formula & symmetry & theory & result & experiment \\
\hline
monoclinic C6H12O4·H2O & C2 & r2SCAN+rVV10 & volume 7.5 Å³/atom & volume 7.92 Å³/atom (296 K, diffraction) \\
monoclinic Y8GaAl2 & C2/m & DFT (r2SCAN) & mean Bader charge (Y) 0.98 e; mean Bader charge (Ga) -2.70 e; mean Bader charge (Al) -2.58 e & - \\
tetragonal Ag2PtIn & P4/mmm & DFT (r2SCAN) & electrons per atom (filled shells, Ag 4d) 9.8; band centre from the Fermi level (filled shells, Ag 4d) -5.14 eV; electrons per atom (filled shells, Pt 5d) 9.2; band centre from the Fermi level (filled shells, Pt 5d) -3.00 eV; electrons per atom (filled shells, In 5s) 1.3; band centre from the Fermi level (filled shells, In 5s) -6.35 eV & - \\
V2O3F & C2 & r2SCAN+U & energy above hull 2 meV/atom; density 4.45 g/cm³ & V2O3F (rutile, P42/mnm): density 4.57 g/cm³ (X-ray density, X-ray cell) \\
orthorhombic TaPtCu & Imm2 & DFT (r2SCAN) & computed band gap 0.00 eV & - \\
hexagonal Cu3SeS & P63mc & DFT (r2SCAN) & volume 16.9 Å³/atom & - \\
Sr2LaF8 & Immm & DFT (r2SCAN) & field gradient Vzz (Sr) -0.36 ×10²¹ V/m²; field gradient's asymmetry (Sr) 0.59; quadrupole coupling size (Sr) 2.66 MHz; highest NQR line (Sr) 0.431 MHz; field gradient Vzz (La) 17.0 ×10²¹ V/m²; field gradient's asymmetry (La) 0.29 & - \\
orthorhombic ScCoIr2B2 & Cmmm & DFT (r2SCAN) & permittivity at 633 nm (ε1) 5.2; permittivity at 633 nm (ε2) 21 & - \\
tetragonal LiPuAsO & P4/nmm & DFT (r2SCAN) & energy of formation -1.99 eV/atom & - \\
rhombohedral Na3Li3CoCl8 & R-3m & hybrid DFT (HSE06) & computed band gap 4.52 eV & - \\
orthorhombic Cu2GeS3 & Imm2 & hybrid DFT (HSE06) & computed band gap 0.65 eV & Cu2GeS3 (Cc): band gap 1.59 eV (exciton photoluminescence) \\
monoclinic AgTiF6 & C2/m & r2SCAN+rVV10 & electron density of states mass 31 m_e; effective density of conduction states at 300 K 4.2e+21 per cm³; distance to the next conduction band of its spin 2.61 eV; hole mass 10 m_e; hole density of states mass 11 m_e; effective density of valence states at 300 K 8.8e+20 per cm³ & - \\
monoclinic Zn2TeSe & Cm & r2SCAN+rVV10 & shear modulus 27.3 GPa; Young's modulus 70.9 GPa; Poisson ratio 0.30; density 5.57 g/cm³; hydrostatic bulk modulus 59.2 GPa; universal anisotropy index 0.79 & - \\
SrIr4P3 & P4/mmm & DFT (r2SCAN) & states at Fermi level with spin-orbit coupling 0.33 per eV per atom & - \\
tetragonal Mg4Pd15Cu & P4/mmm & DFT (r2SCAN) & volume 15.0 Å³/atom & - \\
Ag6Zn4Al & Cmcm & DFT (r2SCAN) & states at the Fermi level per eV per atom of its element (Ag 4d) 0.034; states at the Fermi level per eV per atom of its element (Zn 3d) 0.004; states at the Fermi level per eV per atom of its element (Al 3p) 0.39 & - \\
triclinic C16H12Br2CuN8 & P-1 & r2SCAN+rVV10 & mean Bader basin volume (Cu) 14.9 Å³; mean Bader basin volume (C) 10.0 Å³; mean Bader basin volume (N) 14.4 Å³; mean Bader basin volume (H) 5.8 Å³; mean Bader basin volume (Br) 35.8 Å³ & - \\
trigonal La3PtGa5O14 & P321 & DFT (r2SCAN) & bulk over shear modulus 3.14; longitudinal sound speed 5.62 km/s; transverse sound speed 2.65 km/s; mean sound speed 2.99 km/s; Debye temperature 376 K; minimum lattice thermal conductivity 1.1 W/(m K) & - \\
tetragonal Zr3Cu2Zn & P4/mmm & DFT (r2SCAN) & plasma frequency 3.34 eV; rms Fermi velocity 3.26 ×10⁵ m/s; resistivity times mean free path 16.0 ×10⁻¹⁶ Ω m²; lowest plasma frequency 3.02 eV; highest plasma frequency 3.49 eV; resistivity times mean free path along best axis 14.0 ×10⁻¹⁶ Ω m² & - \\
Rb3NpV2Se6 & C2/m & r2SCAN+rVV10 & sizes of spin moments (with spin-orbit coupling, Np) 3.07 μB; sizes of spin moments (with spin-orbit coupling, V) 2.19 μB; net spin moment (with spin-orbit coupling) 7.88 μB per formula unit & - \\
rhombohedral RbNa2NpI6 & R3 & hybrid DFT (HSE06) & computed least direct gap 3.62 eV & - \\
monoclinic Hf3Fe5P4 & Pm & DFT (r2SCAN) & mean Bader basin volume (Hf) 12.5 Å³; mean Bader basin volume (Fe) 11.4 Å³; mean Bader basin volume (P) 16.4 Å³ & - \\
monoclinic La8PdAl2 & C2/m & DFT (r2SCAN) & states at the Fermi level per eV per atom of its element (La 5d) 0.84; states at the Fermi level per eV per atom of its element (La 4f) 0.10; states at the Fermi level per eV per atom of its element (Pd 4d) 0.20; states at the Fermi level per eV per atom of its element (Al 3p) 0.26 & - \\
triclinic GaPSeS3 & P1 & r2SCAN shifted to the HSE06 gap & onset of direct absorption at 1 per μm 3.73 eV; computed onset above band gap 0.59 eV; onset of direct absorption at 10 per μm 4.07 eV; direct absorption at 589 nm 0.00 per μm; efficiency of an ideal solar cell 0.5 μm thick by direct absorption 0.6 % & - \\
monoclinic La2HCl3 & C2/m & r2SCAN+rVV10 & energy above hull 45 meV/atom; cohesive energy 4.54 eV/atom; density 4.18 g/cm³ & - \\
tetragonal CaV2Ga4 & I4/mmm & DFT (r2SCAN) & states at the Fermi level per eV per atom of its element (Ca 3d) 0.13; states at the Fermi level per eV per atom of its element (V 3d) 0.32; states at the Fermi level per eV per atom of its element (Ga 4s) 0.018; states at the Fermi level per eV per atom of its element (Ga 4p) 0.091 & - \\
triclinic CuCdCl4·4H2O & P-1 & r2SCAN+rVV10 & elastic constant (C45) -0.7 GPa; elastic constant (C46) 0.5 GPa; elastic constant (C56) 0.2 GPa & - \\
tetragonal Ca2NiRh4As3 & P-4m2 & DFT (r2SCAN) & net moment 0.10 μB/atom & - \\
Ca4SiP & I41/amd & DFT (r2SCAN) & mean Bader charge (Ca) 1.32 e; mean Bader charge (Si) -2.88 e; mean Bader charge (P) -2.39 e & - \\
monoclinic La3B2N5 & P21/c & DFT (r2SCAN) & volume 13.7 Å³/atom & volume 13.70 Å³/atom (diffraction) \\
tetragonal SrAg8Zn4 & I4/mmm & DFT (r2SCAN) & states at the Fermi level 0.34 per eV per atom & - \\
VAgGa & P21/m & DFT (r2SCAN) & electrons per atom (filled shells, Ga 4p) 2.6; band centre from the Fermi level (filled shells, Ga 4p) -3.20 eV & - \\